DFT results

Zr5Ga2Si2 (#64) | r²SCAN | volume 19.4 Å³/atom
Ca2Zn15In2 (R-3m) | r²SCAN | volume 16.8 Å³/atom
6H-perovskite Ba3LuRu2O9 | r²SCAN | volume 14.3 Å³/atom
La5In2Sb (#140) | r²SCAN | volume 32.8 Å³/atom
Y2OSeF2 (P63/m) | r²SCAN | volume 15.9 Å³/atom
scandium sesquioxide (Sc2O3) (#148) | r²SCAN | volume 12.3 Å³/atom; vs measured: Sc2O3 (Ia-3): volume 11.80 Å³/atom (diffraction)
Ba2SiO4 (P21/m) | r²SCAN | volume 17.8 Å³/atom; vs measured: Ba2SiO4 (Pnma): volume 15.84 Å³/atom (diffraction)
La6BiP2Se3 (#12) | r²SCAN+rVV10 | volume 29.3 Å³/atom
Cs2NaGaP2 (#72) | r²SCAN+rVV10 | volume 28.6 Å³/atom
TiNbVMo (F-43m) | r²SCAN | volume 16.2 Å³/atom
Ti3VAl2 (#164) | r²SCAN | volume 16.0 Å³/atom
Rb3KTh2Te6 (#12) | r²SCAN+rVV10 | volume 40.9 Å³/atom
Pt7Al3 (C2/m) | r²SCAN | volume 14.7 Å³/atom
SrCaHgPb (F-43m) | r²SCAN | volume 30.9 Å³/atom
AgPd2F11 (#72) | r²SCAN+rVV10 | volume 15.1 Å³/atom
ordered Cs0.25Rb0.75I (#221) | r²SCAN+rVV10 | volume 50.9 Å³/atom